DFT results

Al5P4Sb (space group I-4), -4.5% biaxial strain in the (001) plane by PET-OMAD-S (machine-learned potential) -> mean lattice thermal conductivity at 300 K 21.13 W/(m K), lattice thermal conductivity across the c axis at 300 K 21.06 W/(m K), lattice thermal conductivity along the c axis at 300 K 21.28 W/(m K), mean lattice thermal conductivity at 300 K with a single isotope of each element 21.35 W/(m K)
GeO4Ti (space group I-4m2), +2% biaxial strain in the (001) plane by PET-OMAD-S (machine-learned potential) -> mean lattice thermal conductivity at 300 K 14.65 W/(m K), lattice thermal conductivity across the c axis at 300 K 15.63 W/(m K), lattice thermal conductivity along the c axis at 300 K 12.69 W/(m K), mean lattice thermal conductivity at 300 K with a single isotope of each element 14.83 W/(m K)
tetragonal zircon BiVO4 (space group I41/amd) by r2SCAN -> mean lattice thermal conductivity at 300 K 2.234 W/(m K), lattice thermal conductivity across the c axis at 300 K 1.884 W/(m K), lattice thermal conductivity along the c axis at 300 K 2.933 W/(m K), mean lattice thermal conductivity at 300 K with a single isotope of each element 2.235 W/(m K); vs measured: BiVO4 (C2/c): thermal conductivity = 1.74 W/(m K) (polycrystal, 96% dense, 295 K, laser flash diffusivity with DSC heat capacity)
Cd3SSe2 (space group P3m1) by PET-OMat-S (machine-learned potential) -> mean lattice thermal conductivity at 300 K 6.226 W/(m K), lattice thermal conductivity across the c axis at 300 K 6.190 W/(m K), lattice thermal conductivity along the c axis at 300 K 6.300 W/(m K), mean lattice thermal conductivity at 300 K with a single isotope of each element 6.366 W/(m K)
Ga2Al3N5 (space group I4/mmm), at 6 GPa by PET-OMAD-S (machine-learned potential) -> mean lattice thermal conductivity at 300 K 27.48 W/(m K), lattice thermal conductivity across the c axis at 300 K 29.80 W/(m K), mean lattice thermal conductivity at 300 K with a single isotope of each element 27.65 W/(m K)
BaZnO2 (space group Cmcm) by r2SCAN -> mean lattice thermal conductivity at 300 K 4.953 W/(m K), mean lattice thermal conductivity at 300 K with a single isotope of each element 4.983 W/(m K)
AlPS4 (space group I-4), +1.5% biaxial strain in the (001) plane by r2SCAN (remark: doubtful: two programs disagree under PBEsol) -> mean lattice thermal conductivity at 300 K 8.930 W/(m K), lattice thermal conductivity across the c axis at 300 K 8.537 W/(m K), lattice thermal conductivity along the c axis at 300 K 9.718 W/(m K), mean lattice thermal conductivity at 300 K with a single isotope of each element 9.012 W/(m K)
1T-S2Zr by rev-vdW-DF2 -> mean lattice thermal conductivity at 300 K 12.09 W/(m K), lattice thermal conductivity across the c axis at 300 K 16.23 W/(m K), lattice thermal conductivity along the c axis at 300 K 3.800 W/(m K), mean lattice thermal conductivity at 300 K with a single isotope of each element 12.28 W/(m K); vs measured: thermal conductivity = 2.22 W/(m K)
CuInS2 (copper indium sulfide) (space group R3m) by PBEsol (remark: doubtful) -> mean lattice thermal conductivity at 300 K 5.068 W/(m K), lattice thermal conductivity along the c axis at 300 K 2.944 W/(m K), mean lattice thermal conductivity at 300 K with a single isotope of each element 5.099 W/(m K); vs measured: CuInS2 (chalcopyrite, I-42d): thermal conductivity = 0.037 W/(cm K)
Al2InNP2 (space group Imm2), at 8 GPa by PET-OMat-S (machine-learned potential) -> mean lattice thermal conductivity at 300 K 26.71 W/(m K), mean lattice thermal conductivity at 300 K with a single isotope of each element 26.79 W/(m K)
Sr2PbO4 (space group Pbam) by PET-MAD-S 1.6+D3(BJ) (machine-learned potential) -> mean lattice thermal conductivity at 300 K 7.011 W/(m K), mean lattice thermal conductivity at 300 K with a single isotope of each element 7.027 W/(m K)
AsO4Sc (space group Cmmm) by PBEsol (remark: doubtful: two programs disagree under PBEsol) -> mean lattice thermal conductivity at 300 K 20.75 W/(m K), mean lattice thermal conductivity at 300 K with a single isotope of each element 20.76 W/(m K)
Cs2ZnF4 (cesium zinc fluoride) (space group I4/mmm) by r2SCAN -> mean lattice thermal conductivity at 300 K 1.913 W/(m K), lattice thermal conductivity across the c axis at 300 K 2.328 W/(m K), lattice thermal conductivity along the c axis at 300 K 1.081 W/(m K), mean lattice thermal conductivity at 300 K with a single isotope of each element 1.914 W/(m K)
Al2BP3 (space group P3m1), +1% uniaxial strain along [0001] by PET-OMat-S (machine-learned potential) -> mean lattice thermal conductivity at 300 K 29.52 W/(m K), lattice thermal conductivity across the c axis at 300 K 28.38 W/(m K), lattice thermal conductivity along the c axis at 300 K 31.81 W/(m K), mean lattice thermal conductivity at 300 K with a single isotope of each element 29.62 W/(m K)
famatinite-type As4GaIn3 by PET-OMat-S (machine-learned potential) -> mean lattice thermal conductivity at 300 K 13.81 W/(m K), lattice thermal conductivity across the c axis at 300 K 14.13 W/(m K), lattice thermal conductivity along the c axis at 300 K 13.15 W/(m K), mean lattice thermal conductivity at 300 K with a single isotope of each element 13.83 W/(m K); vs measured: Ga0.25In0.75As (alloy, F-43m): thermal conductivity = 0.08 W/(cm K) (polycrystal, 300 K)
GeSi4Sn (space group Imm2), at 2 GPa by PET-OMat-S (machine-learned potential) -> mean lattice thermal conductivity at 300 K 42.15 W/(m K), mean lattice thermal conductivity at 300 K with a single isotope of each element 47.05 W/(m K)